ordered Sr<sub>2</sub>Mg<sub>0.5</sub>Cd<sub>0.5</sub>PAs (Pm); r²SCANh; calculated band gap 1.76 eV
rhodium(III) fluoride (R-3c); PET-OMAD-S (machine-learned potential); cell volume per atom 11.7 Å³/atom; vs lab value: volume 11.64 Å³/atom (diffraction)
LuNbSi (P4/nmm); r²SCAN; lowest optical phonon frequency at Γ (imaginary shown as negative) 93.30 cm-1
Br<sub>4</sub>Na<sub>2</sub>Pb (Cmmm); r²SCAN; cell volume per atom 31.6 Å³/atom
InPdSr (C2/m); r²SCAN; cell volume per atom 25.8 Å³/atom
ordered In<sub>0.625</sub>Al<sub>0.375</sub>P (Cm); PBEsol; cell volume per atom 23.4 Å³/atom
L10 iron platinum (P4/mmm), +1% [100] uniaxial strain; r²SCAN+SOC; magnetization M 1.78 Bohr magnetons per atom; vs lab value: unstrained FePt (P4/mmm): net moment 1.7 μB/atom
hexagonal gallium mononitride, +6.75% shear deformation between [11-20] and [1-100]; PET-OMAD-S+D3(BJ) (machine-learned potential); direction-averaged lattice contribution to the thermal conductivity at 300 K 205.1 W/(m·K); basal-plane (⊥ c) lattice thermal conductivity at T = 300 K 206.8 W/(m·K); lattice thermal conductivity parallel to c (300 K) 201.5 W/(m·K); isotropic average of the lattice thermal conductivity tensor at 300 K in the absence of isotopic disorder 266.6 W/(m·K); vs lab value: GaN (P63mc): thermal conductivity 2 W/(cm K) (single crystal, 1e+18 carriers per cm³, in the basal plane, 298 K, n-type, laser flash); unstrained GaN (P63mc): thermal conductivity 210 W/(m K) (300 K), thermal conductivity 200 W/(m K) (along c)